Calculated properties

CaAg₂SiSe₄ [I222, #23] by r²SCAN+D3(BJ) -> direction-averaged hole mass mh (harmonic mean) 0.319 m₀
Hf₂NbAu [P4/mmm, #123] by HSE06 -> E_form -0.2 eV atom⁻¹
RuAl₄ [P6̄m2, #187] by rSCAN -> density of states within about 0.2 eV of the Fermi energy 0.413 states/eV per atom
Ba₂Zn₂SiIn [P6̄m2, #187] by LAK (remark: doubtful: it includes the strain energy of another functional's geometry) -> E_form -0.4 eV atom⁻¹
Ba₂Al₃GaTe₈ [P4̄2m, #111] by N12 -> effective mass of electrons 0.31 m₀
InBN₂ [P4̄m2, #115], pressure: 3 GPa by r2SCAN -> mean atomic volume 10 A^3/atom
RhCu₂Al₂ [P3m1, #156] by HSE06 -> density of states within about 0.2 eV of the Fermi energy 0.362 states/eV per atom
Cd5SSeTe3 [R3m], on the lattice of Hg5SSeTe3 by PET-MAD-S 1.6 (machine-learned potential) (remark: without LO-TO splitting) -> highest optical phonon frequency at Γ 259 cm^-1
Ga3AlB3N7 [R3m], at 12 GPa by HSE06 -> theoretical Eg^dir 4.979 eV
VMo₆ [R3̄m, #166] by HSE06 -> theoretical band gap Eg 0.0 eV
ZrRuRhGa [F-43m], +3.38% shear strain between [110] and [001] by r2SCAN -> mean NN distance 2.665 Å, shortest Zr nearest-neighbour distance 2.675 Å, largest Zr–ligand distance in the first coordination shell 2.750 Å
wurtzite MgTe, uniaxial strain ε = -1% along [112̄0] by PET-MAD-S 1.6 (machine-learned potential) -> mean atomic volume 34 A^3/atom [lab value: unstrained MgTe (P63mc): volume = 32.42 Å³/atom (diffraction)]
RaPbTeO₆ [P312, #149] by PBEsol (remark: without LO-TO splitting) -> highest optical phonon frequency at Γ 642 cm^-1
La2Sc3In2N7 [R3m], on the lattice of Y2Sc3In2N7 by RS-DDH+SOC -> theoretical band gap Eg 1.1 eV
VPtGa [F4̄3m, #216] by PBEsol -> wavenumber of the lowest-lying optical phonon at the Brillouin zone centre (negative if imaginary) 205.4 cm^-1, average lattice thermal conductivity at 300 K 24.51 W/(m K), lattice thermal conductivity (κxx + κyy + κzz)/3 at 300 K with one isotope per element 24.84 W/(m K)
VTaCB [P6̄m2, #187] by BEEF-vdW -> density of states within about 0.2 eV of the Fermi energy 0.352 states/eV per atom, Fermi-surface average of vF 4.152 10⁵ m/s, orientationally averaged unscreened plasma frequency 3.787 eV, in-plane Drude plasma frequency 3.075 eV, Drude plasma energy ħω_p along the c axis 4.910 eV, direction-averaged ρλ 15.84 10⁻¹⁶ Ω m²